DFT results

formula; space group; system; expt.; functional; remark; result
Ag2PbO2; C2/c; biaxial ε∥ = +3%, (001) plane; -; PBE; -; theoretical smallest direct gap 1.778 eV
GeSb2Se4; -; atomically thin sheet; -; r2SCAN; doubtful; ionization potential 5.82 eV
KLuSeTe; Pmm2; -; -; HSE06@PBE; -; theoretical smallest direct gap 2.510 eV
Ge3Sb4; I-43d; -; -; SevenNet-l3i5 (machine-learned potential); -; lowest optical phonon at the zone centre (negative if imaginary) 17.34 cm⁻¹
Li8GeO6; R-3; -; -; HSE06; -; theoretical band gap 6.02 eV
GeBi2Se2Te2; Imm2; -; -; PBE; -; volume 32.8 Å³ per atom
BiSbSeTe2; -; atomically thin sheet, uniaxially strained in-plane by +0.8%, normal to a shortest lattice vector; -; RPBE+D3; doubtful: the k-points may have missed a band edge, or a crossing of bands; theoretical band gap 0.79 eV
HfZrTiN3; P3m1; +2.25% biaxial strain in the (0001) plane; -; PBEsol; -; "density of states within about 0.2 eV of the Fermi level 0.351 states/eV per atom; energy relative to the unstrained cell 15.47 meV/atom; mean in-plane stress, positive in tension 10.24 GPa"
GaAlO3; Cm; biaxial ε∥ = -0.8%, (100) plane; -; PBEsol; -; mean electron effective mass 0.32 electron masses
tetragonal double perovskite Sr2CdWO6; I4/m; at 10 GPa; -; PET-OMat-S (machine-learned potential); -; volume 13.3 Å³ per atom
In2Al3As3Sb2; R3m; -; -; LDA; doubtful: it includes the strain energy of another functional's geometry; formation energy -0.25 eV per atom
PbSi4Ge5; I-4m2; biaxial ε∥ = -1%, (001) plane; -; r2SCAN; -; "energy relative to the unstrained cell 2.046 meV/atom; mean in-plane stress, positive in tension -1.444 GPa"
InAlP2; P-4m2; -; In0.5Al0.5P (zincblende random alloy, F-43m): smallest direct gap 2.6 eV (film, low-temperature optical absorption); PBEsol; -; theoretical band gap 1.50 eV
LaLuO2S; P3m1; -; -; PBE; -; "shear modulus (Hill average) 16.10 GPa; Young's modulus (Hill average) 42.51 GPa; elastic constant C11 105.4 GPa; elastic constant C12 57.12 GPa; elastic constant C13 20.62 GPa"
La2Ag2Hf3O10; I4/mmm; -; -; MACE-MPA-0+D3(BJ) (machine-learned potential); -; lowest optical phonon at the zone centre (negative if imaginary) -110.4 cm⁻¹
InAlSb2; R3m; -; -; PBEsol; -; formation energy -0.08 eV per atom
ZrSi3O8; Fmm2; -; -; AM05; -; volume 20.8 Å³ per atom
TiNbC2; P4/mmm; -; -; PBE; -; "density of states within about 0.2 eV of the Fermi level 0.326 states/eV per atom; mean Fermi velocity 6.173 10⁵ m/s; shear modulus (Hill average) 208.1 GPa; Young's modulus (Hill average) 499.7 GPa; elastic constant C11 542.7 GPa; elastic constant C12 176.1 GPa"
zinc-blende SiGe; F-43m; -; -; LDA; -; "density 4.025 g/cm³; mean distance to the nearest neighbour 2.381 Å; lattice constant a 5.498 Å; mean distance from the Si site to its 4 nearest neighbours 2.381 Å"
Cd3SeTe2; Imm2; -; -; PBEsol; -; theoretical smallest direct gap 0.495 eV
Zr2VN; P63/mmc; -; -; MACE-MPA-0 (machine-learned potential); -; formation energy -0.70 eV per atom
CuSn7O8; I4mm; -; -; LDA; -; volume 16.5 Å³ per atom
w-BN; P63mc; -; a = 2.55, c = 4.213 Å (w-BN, 298 K, X-ray structural analysis), density 3.48 g/cm³ (wurtzite, 300 K); PBE; -; "lattice constant a 2.555 Å; lattice constant c 4.225 Å; density 3.450 g/cm³; mean distance to the nearest neighbour 1.567 Å; shortest distance from B to its first shell of neighbours 1.567 Å; longest distance from B to its first shell of neighbours 1.583 Å"
Cs4MnPd3F12; R-3m; -; -; PBE+U; -; net magnetic moment 0.15 μB per atom
FeS; P63/mmc; -; FeS (P-62c): density 4.84 g/cm³ (given as specific gravity); PBEsol; -; "density 6.215 g/cm³; mean distance to the nearest neighbour 2.275 Å; lattice constant a 3.287 Å; lattice constant c 5.021 Å; mean distance from the Fe site to its 6 nearest neighbours 2.275 Å"
HfSn3Se8; P-3m1; biaxial ε∥ = -3.6%, (0001) plane; -; HSE06@PBE; doubtful: the step to a band edge, which was taken from another method's bands, may not hold here; theoretical smallest direct gap 0.530 eV
Gd3Pt4Al2Ge2; Cmcm; -; -; PBE+U; -; volume 20.4 Å³ per atom
GaAl2BN4; Cm; -; -; MACE-MPA-0 (machine-learned potential); -; formation energy -0.81 eV per atom
Co2ZrSi2; I4/mmm; uniaxial [110] strain of -2.25%, laterally clamped; -; SevenNet-0 (machine-learned potential); -; lowest optical phonon at the zone centre (negative if imaginary) 135.5 cm⁻¹
BaCaPd4As4; I4/mmm; -; -; r2SCAN; -; formation energy -0.79 eV per atom
PtPd2Ni; Pmm2; -; -; EAM (force field); without LO-TO splitting; highest zone-center phonon frequency 230 cm⁻¹
FeCo2Ni; I4/mmm; -; -; PBE; -; formation energy 0.00 eV per atom